rhombohedral ordered Ga0.75Al0.25As0.5Sb0.5 in R3m, +2% strain applied along the [1-100] axis; DFT (PBEsol) (remark: without LO-TO splitting); highest zone-center phonon frequency 353 cm⁻¹
hexagonal nickel monosilicide in P6_3/mmc; BEEF-vdW; volume 16 Å³ per atom [experiment: NiSi (Pnma): volume 12.15 Å³/atom (diffraction)]
orthorhombic ordered Ba0.5Ca0.5SnO3 in Imm2; DFT (r2SCAN); mean electron effective mass 0.33 electron masses
orthorhombic MgSeTe2Zn2 in Imm2; PBEsol+D3(BJ); calculated smallest direct gap 1.459 eV
Mg2HgZn5Te8 in P3m1; PBEsol+D3(BJ); formation energy -0.3 eV per atom
tetragonal MnNaSe2 in I-4m2; PBEsol+DMFT; largest lasting moment of a d shell in the paramagnet 3.758 μB; largest instantaneous moment of a d shell 3.925 μB
Si3C in Pmn21, -1.5% biaxial strain in the (100) plane; DFT (r2SCAN); density of states within about 0.2 eV of the Fermi level 0.052 states/eV per atom; energy relative to the unstrained cell 7.436 meV/atom; mean in-plane stress, positive in tension -5.476 GPa
cubic LiRuSiTa in F-43m; DFT (PBEsol); bulk modulus 202 GPa
orthorhombic GeSi2Ti2 in Immm, fixed Ti2PtSi2 cell; DFT (r2SCAN); mean distance to the nearest neighbour 2.443 Å; mean distance from the Ge site to its 4 nearest neighbours 2.401 Å
trigonal CdF6RbSc in P312; DFT (r2SCAN) (remark: without LO-TO splitting); highest zone-center phonon frequency 481 cm⁻¹
cubic AlCuScZn in F-43m; DFT (PBEsol); volume 15 Å³ per atom
triclinic CuGa2LiS3Se in P1; r2SCAN+rVV10; mean electron effective mass 0.22 electron masses
CdAlF6 in R-3; DFT (r2SCAN); formation energy -2.7 eV per atom
tetragonal GeO4W in I4_1md; DFT (PBEsol); density of states within about 0.4 eV of the Fermi level 0.426 states/eV per atom; shear modulus (Hill average) 95.49 GPa; Young's modulus (Hill average) 217.2 GPa; highest zone-centre vibration of the computed cell 767.7 cm⁻¹; Poisson's ratio (Hill average) 0.137; longitudinal speed of sound in a polycrystal 5.257 km/s
Hf2GaBi3 in P-4m2, -1.5% biaxial strain in the (001) plane; DFT (PBEsol); volume 23 Å³ per atom
tetragonal CuPd2Ti in I4/mmm; DFT (PBEsol); bulk modulus 193 GPa
tetragonal Al4BaRhSi2 in P4/mmm; DFT (r2SCAN); volume 19 Å³ per atom
rhombohedral LiNbO6Sc2 in R3; MACE-MPA-0 (machine-learned potential); lowest optical phonon at the zone centre (negative if imaginary) 133.2 cm⁻¹
rhombohedral F6OsRb in R-3m; DFT (r2SCAN); mean electron effective mass 5.50 electron masses
hexagonal cadmium(II) sulfide, biaxially strained by +4.5% in the (0001) plane; DFT (PBEsol); calculated smallest direct gap 0.943 eV [experiment: unstrained CdS (P63mc): band gap 2.4 eV (bulk)]
Nb4AsP3 in C2; DFT (r2SCAN); density of states within about 0.2 eV of the Fermi level 0.107 states/eV per atom
monoclinic aluminum orthophosphate in P2_1, biaxially strained by -2.4% in the (001) plane; HISS; calculated smallest direct gap 8.449 eV
tetragonal AgLaSi in I4_1md; hybrid DFT (HSE06) (remark: without LO-TO splitting); highest zone-center phonon frequency 291 cm⁻¹
tetragonal AuCu5Sn2 in I4/mmm; r2SCAN+SOC; formation energy 0.1 eV per atom
rhombohedral ordered In0.2Ga0.8P0.2As0.8 in R3m, biaxially strained by +0.75% in the (0001) plane; hybrid DFT (HSE06); calculated smallest direct gap 0.868 eV; energy relative to the unstrained cell 1.304 meV/atom; mean in-plane stress, positive in tension 1.170 GPa
orthorhombic Al3As4B in Pmm2, fixed Al3BP4 cell; hybrid DFT (HSE06); calculated smallest direct gap 1.221 eV
trigonal AlGa2Sb3 in P3m1; DFT (r2SCAN); volume 29 Å³ per atom
Y2RuNi in P4/mmm; PBEsol+DMFT; largest lasting moment of a d shell in the paramagnet 0.061 μB; largest instantaneous moment of a d shell 1.447 μB; mass enhancement of the quasiparticles 1.181
triclinic selenium monosulfide in P1, biaxially strained by +3% in the (010) plane; r2SCAN+D3(BJ) (remark: doubtful: it relaxed to a cell whose proportions differ from the given one's by over 8%; without LO-TO splitting); highest zone-center phonon frequency 426 cm⁻¹
Ni2Sn3 in P-3m1, on the lattice of Ni2In3; DFT (r2SCAN) (remark: without LO-TO splitting); highest zone-center phonon frequency 191 cm⁻¹
hexagonal NbPdSi in P-62m; DFT (r2SCAN); density 8.331 g/cm³; mean distance to the nearest neighbour 2.511 Å; lattice constant a 6.422 Å; lattice constant c 3.808 Å; mean distance from the Nb site to its 11 nearest neighbours 2.838 Å
cubic AlH6K2Li in Fm-3m, at a pressure of 4.5 GPa; QSGW; calculated band gap 6.0 eV